| compound | symmetry | system | method | volume [A^3/atom] | expt. |
|---|---|---|---|---|---|
| Ba6MgZn2In3 | Immm | - | PBEsol | 35.1 | - |
| FePd2Zn | I4/mmm | ferromagnetic alignment | PBEsol | 13.5 | - |
| Sn4Ta4TeSe3 | I4mm | - | rVV10 | 24.4 | - |
| Pt7Pb | Fm-3m | under biaxial strain of +1% in the (110) plane | PBEsol | 16.0 | - |
| MnFe2Si | Fm-3m | - | MACE-MPA-0 (machine-learned potential) | 10.9 | volume 10.92 Å³/atom (diffraction) |
| Ca2HgO3 | Immm | - | LDA | 13.4 | - |
| Hf4Pt4Zn3Cd | P-1 | under biaxial strain of +2.4% in the (010) plane | r2SCAN | 17.9 | - |
| C3H6N8 | P-1 | P = 4 GPa | HSE06+D3(BJ) | 7.5 | C3H6N8 (P-1) at ambient pressure: volume 8.57 Å³/atom (150 K, diffraction) |
| stannite-type Cu2HgSnSe4 | - | under biaxial strain of -1.2% in the (001) plane | PBEsol | 24.1 | unstrained Cu2HgSnSe4 (I-42m): volume 24.25 Å³/atom (diffraction) |
| TiW2Al5 | P4/mmm | under uniaxial strain of -0.5% in the [110] direction | MACE-MPA-0 (machine-learned potential) | 14.9 | - |
| Sc2TaVO8 | Amm2 | - | r2SCAN | 13.7 | - |
| Cd3ZnS4 | R-3m | P = 8 GPa | MACE-MPA-0 (machine-learned potential) | 18.1 | - |